BaSr₃Ti₄O₁₂ in No. 107
functional: DFT-HSE06
computed band-gap energy: 3.39 eV
expt.: Ba0.25Sr0.75TiO3 (alloy, Pm-3m): band gap = 3.4 eV (film, UV-vis spectrophotometry)

SrZn2N2 in P-3m1, temperature: 300, grain: 1
functional: DFT-r2SCAN
r2SCAN BTE lattice thermal conductivity along c at 300 K: 8.92 W/m·K

D03 Fe₃Ga
functional: OFR2
mass per unit volume: 8.52 g cm⁻³
electronic DOS g(EF): 0.91 per eV per atom

LaPtSi₂ in No. 63
functional: DFT-r2SCAN
shear modulus of elasticity: 65 GPa
elastic modulus: 166 GPa

Ca3Gd2Bi3 in P63/mcm
functional: DFT-r2SCAN
volume per atom: 31.7 A^3/atom

LaCu₂Ga₂ in No. 129
functional: DFT-r2SCAN
mass per unit volume: 7.36 g cm⁻³
decomposition energy (negative if stable): 14 meV per atom
cohesive energy per atom: 3.96 eV/atom
electronic DOS g(EF): 0.57 per eV per atom

Hf₂ZnC(041) slab in No. 63
functional: DFT-r2SCAN
workfunction: 4.03 eV

α-Na₃AlF₆
functional: DD-RSH-CAM
computed difference between the lowest direct and fundamental band gaps (E_dir − Eg) in DD-RSH-CAM: 0.08 eV

Ca₂Ni₂In in No. 15
functional: r2SCAN, from the Fermi surface
average plasma frequency: 2.77 eV

BaLaSn in No. 139
functional: Meep, on r2SCAN
photomask dense-line image contrast: 93.7 %
two-pitch best-focus delta of the mask: 16.4 nm

Ca₃BN₃ in No. 123
functional: r2SCAN+rVV10
electron density-of-states effective mass: 0.41 mₑ
DOS effective mass md* for holes: 2.81 mₑ
minimum energy separation to the next conduction band for states near the CBM: 0.82 eV
lightest principal electron mass: 0.30 mₑ
electron effective mass in the heaviest direction: 0.51 mₑ
absolute CBM offset between spin channels: 0.00 eV

CrMnB₃ in No. 63
functional: DFT-r2SCAN
mass per unit volume: 5.78 g cm⁻³
decomposition energy (negative if stable): -4 meV per atom
cohesive energy per atom: 5.46 eV/atom
electronic DOS g(EF): 0.34 per eV per atom